Within LAK, Heusler Ni$_2$HfSn is found to have an atomic volume of 15.7 Å³/atom. In experiments on it, the volume is 15.19 Å³/atom (diffraction).

Within r2SCAN+U with independent particles and r2SCAN+U's gap, where absorption reaches 1 per μm, cubic spinel cadmium chromite (on the r2SCAN+U structure) (remark: by direct transitions alone, 0.19 eV above the indirect gap) is found to have a calculated optical gap of 2.70 eV.

L12 ScAl3 [Pm-3m] was studied in r2SCAN0, where its a-axis lattice constant equals 4.079 angstrom. Experiment gives it a = 4.103 Å (L12 ordered cubic, 300 K).

Within HSE06 with spin-orbit coupling, lanthanum copper oxysulfide [P4/nmm] (on the r2SCAN structure) is found to have a calculated E$_{gap}$ of 2.89 eV. As measured, LaCuOS (P4/nmm) has a band gap of 3.14 eV (tetragonal layered LaCuOS-type, powder, optical absorption edge).

dicalcium cuprate [Immm] was studied in vdW-DF2, where its formation energy equals -2.52 eV/atom.

Within r2SCAN+D4, B1 calcium selenide is found to have a highest vibrational frequency at Γ including longitudinal-transverse optical splitting of 267 cm⁻¹ and a long-wavelength LO phonon frequency ω$_{LO}$ of 267 cm⁻¹. In experiments on it, the zone-centre LO phonon is 220 cm⁻¹.

Within LAK, chromium(III) oxychloride [Pmmn] is found to have a formation energy of -2.13 eV/atom. Experiment gives it a formation enthalpy of -139 kcal/mol.

Within HSE, niobium iron antimonide [F$\bar{4}$3m] is found to have a formation energy of -0.03 eV/atom.